LiAgIn2Se4 in I-4; DFT (PBE) (remark: doubtful: it includes the strain energy of another functional's geometry); E_form: -0.6 eV per atom
monoclinic Zn2PbN2 in P2/m; PET-OMat-S (machine-learned potential); E_form: 0.5 eV per atom
Hg2SSe in P-4m2; DFT-LDA; E_form: -0.2 eV per atom
Lu3ScS4 in Pm-3m; DFT (PBE); E_form: -1.8 eV per atom
orthorhombic NbScCa2O6 in Pmm2; MACE-MPA-0+D3(BJ) (machine-learned potential); E_form: -3.2 eV per atom
Ga2AlNAs2 in P3m1; r2SCAN meta-GGA; E_form: -0.4 eV per atom
cubic AlNi in P213; MACE-MPA-0 (machine-learned potential); E_form: -0.6 eV per atom [measured: AlNi (Pm-3m): formation enthalpy = -132.6 kJ/mol (solution calorimetry)]
rhombohedral Al2B2N3P in R3m; PBE+D3(BJ); E_form: -0.6 eV per atom
monoclinic Sn2Mn3Mo3 in Pm; DFT-LDA; E_form: 0.2 eV per atom
orthorhombic PdCo2Fe3 in Cmmm; DFT (PBEsol) (remark: doubtful: it includes the strain energy of another functional's geometry); E_form: 0.1 eV per atom
cubic Ga2PtLi in Fm-3m; DFT (PBEsol); E_form: -0.6 eV per atom
Sn3C2Ge in P3m1; DFT (PBEsol); E_form: 0.7 eV per atom
monoclinic Ni2CoTiSi4 in Pm; DFT (PBEsol); E_form: -0.5 eV per atom
hexagonal InAgAu in P63/mmc; DFT (PBE) (remark: doubtful: it includes the strain energy of another functional's geometry); E_form: 0.0 eV per atom
rhombohedral NbZr in R-3m; PET-OMAD-S (machine-learned potential); E_form: 0.2 eV per atom
monoclinic Ti3WO8 in C2/m; r2SCAN meta-GGA; E_form: -3.0 eV per atom